Q: What does DD-PBE0 on r²SCAN geometries give for an additional lithium atom in the amorphous WO$_3$ matrix (E$_F$ halfway between the valence and conduction band edges) (remark: not checked against measurements; a learned potential made the glass)?
A: The most stable charge state is 1 e.

Task: estimate the PBEsol result for Sn-doped wurtzite Zn$_{0.67}$Mg$_{0.33}$O with Sn on 2.08% of cation sites and charge-compensating vacancies on 2.08% of cation sites (unstressed single-domain crystal, disorder represented by a single Zn$_{30}$Mg$_{16}$SnO$_{48}$ quasirandom cell) (remark: the same calculation in r2SCAN+rVV10 missed its lab check; uncertain, as one strain is very soft; linear only in small strains; functionals disagree widely).
Answer: piezoelectric constant d33 33.9 pm/V

Task: estimate the r²SCAN+rVV10 result for the band of the antisymmetric N-H stretch of NH2 bonded to Hf (one mode per cell) at the reacting site after the step N-HfCl3* + NH3 → N-HfCl2(NH2)* + HCl (earlier: HfCl4 binds at N-H and loses Cl as HCl) on β-Si$_3$N$_4$(0001) surface terminated with 6.0 NH$_2$ and 6.0 NH per nm² (1.5 nm² surface cell) (remark: not checked against measurements; the product may have lower forms).
Answer: infrared intensity (per cell, field normal to the surface) 0.0 km/mol

Task: estimate the r²SCAN on r²SCAN+rVV10 geometries result for a surface Si atom (bonded to 4 O; 3.0 Å below the surface's top heavy atom; one of 4 alike) of α-cristobalite-type SiO$_2$(101) with a surface NH$_2$ concentration of 4.9 × 10¹⁸ m⁻² (remark: one of several forms of this termination; the surface is metastable, as it has a lower form).
Answer: Bader charge of Si (ground state) 3.23 e and Bader charge of Si (with the core hole, counting its charge) 3.52 e

Task: estimate the RPBE//r²SCAN+rVV10 result for the etch step *NbBr4 + *Br → NbBr5(g) (the Nb is an adatom, and takes Br from the terrace) on Nb(110) with a terrace Br density of 3.3 per nm² (1.23 nm² supercell) (remark: not checked against measurements; its electronic state is in doubt).
Answer: reaction energy (to the adsorbed product in its lowest form found) 0.35 eV and desorption energy of the gaseous product (from its lowest adsorbed form found) 3.89 eV

Q: What does RPBE ΔSCF on r²SCAN+rVV10 geometries give for a C atom (bonded to 3 H and Si; one of 2 alike) of intact adsorbed SiMe2(NMe2)2 on clean Rh(111) surface (1.01 nm⁻² coverage) (remark: its lab check passed, but had no case like this; the hole is probably overscreened in this small cell)?
A: The core-level C 1s binding energy (from the Fermi level, calibrated to one measured line) is 284.46 eV.

Task: estimate the r²SCAN+rVV10 result for a free-standing (10-10) film of 6 cation layers cut from wurtzite (P63mc) GaN (2×1 cell, with 3 H2O taken up on each face per 33 Å² cell) (remark: not checked against measurements).
Answer: mean bond length of N bound to 4 cations (at the surface) 1.95 Å, mean Bader charge of N bound to 4 cations (at the surface) -1.62 e, mean bond length of NH bound to 3 cations (at the surface) 1.95 Å, mean Bader charge of NH bound to 3 cations (at the surface) -1.06 e, mean Bader charge of NH3 bound to no cations (at the surface) 0.04 e and mean bond length of O bound to 3 cations (at the surface) 1.90 Å

Task: estimate the r2SCAN result for Si substituting for Al at the coincidence interface of Al-terminated θ-CuAl2(001) with TiN(001) (1 solute per 0.72 nm², 1:4 surface unit cell match, twist angle 0°, TiN strain 0.3% and 0.3%) (remark: not checked against measurements; an idealized interface, with no sites tried inside the TiN).
Answer: free-surface segregation energy from a substitutional site in bulk CuAl2 (negative if bound) (solute on the TiN fracture surface) 0.97 eV

Task: estimate the r²SCAN on r²SCAN+rVV10 geometries result for intact adsorbed MoF6 on 0.25 ML O(fcc)/Ir(111)-(2×2) (0.98 nm⁻² coverage) (remark: partly dissociated, with a bond stretched by over 18%; a bond of the surface opens).
Answer: work function with the adsorbate 7.10 eV

Q: What does LAK on r²SCAN geometries give for an O atom (bonded to 3 Ga; 3.06 Å from the defect) at an O vacancy (charge 0; the missing O was bonded to 3 Ga; nearest metals Ga at 1.4 Å, Ga at 1.6 Å, Ga at 2.1 Å, Ga at 3.0 Å and Ga at 3.4 Å) in amorphous Ga$_2$O$_3$ (a-Ga$_2$O$_3$) (remark: such values missed their lab check; a learned potential made the glass)?
A: The quadrupole coupling C_Q of ¹⁷O is 5.52 MHz.

Task: estimate the harmonic transition-state theory on RPBE//rev-vdW-DF2 result for the reaction SiF* → F* + Si* on Ru/Si-terminated CsCl-type RuSi(110).
Answer: log10 of the forward rate constant in s⁻¹ (200 °C) 0.3, log10 of the forward rate constant in s⁻¹ (300 °C) 2.4, log10 of the forward rate constant in s⁻¹ (400 °C) 3.9 and log10 of the backward rate constant in s⁻¹ (300 °C, per site at unit coverages) 10.8

Q: What does PBEsol ΔSCF on r²SCAN+rVV10 geometries give for a Si atom (bonded to 4 Cl, and to O of the surface) of intact adsorbed SiCl4 on bare ($\bar{1}$11) surface of monoclinic HfO$_2$ (0.76 nm⁻² coverage) (remark: its lab check passed, but had no case like this; at best metastable, as a reacted form is lower)?
A: The core-level Si 2p3/2 binding energy (from the vacuum level of the adsorbate-free surface, calibrated to one measured line) is 108.10 eV.

Task: estimate the harmonic transition-state theory on RPBE//rev-vdW-DF2 result for acac loss from adsorbed SiCl$_2$OC(CH$_3$)(CHC(CH$_3$)(O)), giving acac* + SiCl$_2$*, on Ni/Si-terminated NiSi(111) (acac: acetylacetonate) (remark: the surface itself rearranges).
Answer: log10 of the forward rate constant in s⁻¹ (200 °C) 6.1, log10 of the forward rate constant in s⁻¹ (300 °C) 7.5 and log10 of the forward rate constant in s⁻¹ (400 °C) 8.5

Task: estimate the ωB97X-D3(BJ) result for gaseous In(CH3)2Cl.
Answer: dipole moment 3.84 D

Q: What does HISS give for a near-interface O vacancy with incorporated H in the Al$_2$O$_3$/Si(001) stack (0.2 Å into the amorphous Al2O3 from interface 1, the upper (001) face of Si against Al2O3) (remark: one site in one model; not checked against measurements)?
A: The binding energy (positive if bound) relative to a free H atom (charge 0 before and after) is 1.39 eV, the binding energy (positive if bound) relative to a free H atom (Fermi level at the VBM of Si) is 2.69 eV and the binding energy (positive if bound) relative to a free H atom (Fermi level at mid-gap of Si) is 1.98 eV.

Q: What does LC-ωPBE-D3(BJ)/SMD//B3LYP-D4 give for In-As bond breaking by HCl(aq) in InAs modeled as an In(OH)$_2$(H$_2$O)-AsH$_2$ cluster (via initial addition of the incoming ligand to the metal, 1 M etchant as a preformed complex, 3 added explicit waters) (remark: this method missed its lab check; the metal has fewer neighbors than in many solids, so may react far more easily than its film; the metal may hold too few waters; ωB97M-V's barriers on metals are below measured ones)?
A: The Gibbs energy barrier at 25 °C (largest rise from the reactants or any minimum reached first) is 86.3 kJ/mol and the log10 of the Eyring rate per bond in s⁻¹ (25 °C, 1 mol/L of preassociated etchant) is -2.3.

Q: What does ωB97M-V//ωB97X-D3(BJ) give for the gas-phase dissociation HfCl3(OEt)⁺ → HfCl3⁺ + OEt (remark: not checked against measurements; a structure keeps a stray imaginary mode)?
A: The dissociation energy at 0 K is 2.79 eV.

Q: What does optB88-vdW//r²SCAN+rVV10 give for the reaction Mo(MeCp)(CO)2(NO) → O* + C8H7MoNO2* (Mo(MeCp)(CO)2(NO) = dicarbonyl(methylcyclopentadienyl)(nitrosyl)molybdenum) at a full inhibitor layer of acetic acid (bound by AcOH → C2H3O2* + ½ H2; 5.6 per nm²), less one molecule per cell, on bare TiN(100) (1.78 nm² cell) (remark: not checked against measurements)?
A: The transition-state energy (relative to the separated reactants) is -0.88 eV and the shift of the transition-state energy by the inhibitor (inhibited less uninhibited surface, each at its best site) is 1.24 eV.

Task: estimate the r2SCAN result for wurtzite Al$_{0.75}$Sc$_{0.25}$N with Si on 4.17% of the cation sites and C on 4.17% of the anion sites (cell and ions relaxed to zero stress, single Al$_{34}$Sc$_{12}$Si$_2$C$_2$N$_{46}$ SQS cell) (remark: the same calculation in r2SCAN+rVV10 missed its lab check).
Answer: optical permittivity perpendicular to c 4.88 and optical permittivity along c 5.13

Q: What does r²SCAN-D4//PBE0-D3(BJ) give for the gas-phase reaction AlH2(iPr-amd) → AlH2(CH3) + CH3CH(CH3)NCNCH(CH3)CH3 (iPr-amd: N,N'-diisopropylacetamidinate) (remark: the same calculation in ωB97M-V missed its lab check on main-group barriers; the saddle lies below the separated products; a bond opens before this saddle, over an unknown barrier)?
A: The activation enthalpy at 298 K (one step) is 228.3 kJ/mol.

Task: estimate the rev-vdW-DF2 result for the reaction NH3* + O* → NH2* + OH* on Ru(0001) precovered with 7.9 O per nm² (1.02 nm² cell) (remark: this method missed its lab check on clean surfaces' barriers; no saddle was found on the path).
Answer: energy of the proposed path's top above the separately adsorbed products 0.48 eV and energy of the proposed path's top less that on the clean surface, both relative to the gas 0.69 eV

Q: What does optB88-vdW//rev-vdW-DF2 give for the (10$\bar{1}$0) surface plane of vanadium disilicide [P6$_2$22, no. 180] (outer planes as cut: Si2/V/Si2/Si at depths of 0.0/0.6/1.3/1.9 Å) (remark: not checked against measurements)?
A: The work function is 4.91 eV.
Measurements on VSi2 (P6422) find a work function of 4.63 eV (photoemission in ultrahigh vacuum).

Task: estimate the scalar-relativistic PBE0 result for an isolated pair of neutral Si and Ni atoms (lowest electronic state found, head-on collision, by centre-of-mass energy) (remark: not checked against measurements).
Answer: distance of closest approach (at 1000 eV) 0.4569 Å and distance of closest approach (at 3000 eV) 0.3038 Å

Task: estimate the rev-vdW-DF2 on r²SCAN+rVV10 geometries result for the reaction Si-CH3 + HF → Si-F + CH4 of one molecule with one Si-CH3 bond in organosilicate glass (SiCOH) with two methyl groups to three Si (modelled as Si27C18O45H54) (at the bond with the lowest transition state found) (remark: barely checked against measurements; the glass is a bond-switching model; probably about 0.2 eV too low, to judge by coupled cluster on molecules).
Answer: activation barrier (from the molecule's lowest state beside the bond) 1.67 eV

Q: What does transition-state theory on optB88-vdW//r²SCAN+rVV10 give for tetrakis(dimethylamido)hafnium adsorbed on a full inhibitor layer of 1,3-diisopropylimidazol-2-ylidene (bound by IiPr → C9H15N2* + ½ H2; 1.3 per nm²) on clean W(110) surface (surface cell area 1.48 nm²) (remark: not checked against measurements; the reference layer relaxed to a lower form; with estimated vibrations)?
A: The Arrhenius activation energy of molecular desorption (250 °C) is 1.13 eV, the log10 of the rate constant of molecular desorption in s⁻¹ (150 °C) is 5.6, the log10 of the rate constant of molecular desorption in s⁻¹ (250 °C) is 8.2 and the log10 of the rate constant of molecular desorption in s⁻¹ (350 °C) is 9.9.

Task: estimate the HSE06 on r²SCAN geometries result for an additional aluminum atom in the amorphous Na$_2$Si$_2$O$_5$ matrix (mean of per-cell minimum-energy sites) (remark: not checked against measurements; a learned potential made the glass; charge or spin leaves the guest in some cells; an electronic state is unsure; a charge between them is left out, as it didn't stay on the guest).
Answer: transition level above valence band (+3/+1) 4.21 eV

Task: estimate the r2SCAN result for an unsupported 1.21-nm-thick nanosheet with (110) faces, made of nickel monoaluminide [Pm$\bar{3}$m, no. 221] (6 layers of atoms, upper face decorated with ordered nitrogen adatoms at an areal density of 8.6 nm⁻²) (remark: not checked against measurements; the adsorbed layer is unstable against desorbing as molecules).
Answer: adsorption energy per N atom (against ½ N2, negative if bound, without zero-point energy) 0.35 eV

Task: estimate the ωB97M-V//ωB97X-D3(BJ) result for the gas-phase DEA reaction Ge(O)H$_2$ + e⁻ → Ge(O)H + H⁻ (remark: not checked against measurements).
Answer: thermochemical threshold energy at 0 K 2.11 eV

Q: What does a collision-limit estimate on CCSD(T)//PBE0-D3(BJ) give for the gas-phase reaction [MoCl5]2 → 2 MoCl5 (remark: not checked against measurements; a ground state's spin is unsure; at the collision or kT/h limit)?
A: The log10 of an upper bound on the high-pressure rate constant in s⁻¹ (300 °C) is 13.1.

Task: estimate the PBE0-D3(BJ)//ωB97X-D3(BJ) result for the reaction W(O)H₂(g) → WH₂(g) + O(g) (remark: not checked against measurements).
Answer: bond dissociation energy at 0 K 7.37 eV

Q: What does r²SCAN+rVV10 give for (Zn, W) co-doped rutile TiO$_2$ with 1 Zn and 1 W on Ti sites in 8 formula units (lowest-energy config. found, stress = 0, SG Cm, ideal rutile axes, a ≤ b) (remark: not checked against measurements; functionals give different space groups)?
A: The lattice constant a is 4.614 Å, the lattice constant b is 4.614 Å, the lattice constant c is 2.977 Å, the volume per formula unit is 31.68 Å³ and the largest deviation of a cell angle from 90° is 0.8 degrees.

Q: What does B3LYP-D4/C-PCM give for the aqueous cleavage of the Si-N bond of Si(NH2)(OH)2-NH2 (a cluster model of silicon nitride) by F⁻ (3 further explicit waters, etchant at 1 mol/L, associative path) (remark: this method missed its lab check; ωB97M-V's Si-N barriers are far below those from measured etch rates)?
A: The Gibbs energy rise at 25 °C (between the two points that set ωB97M-V's barrier) is 63.5 kJ/mol.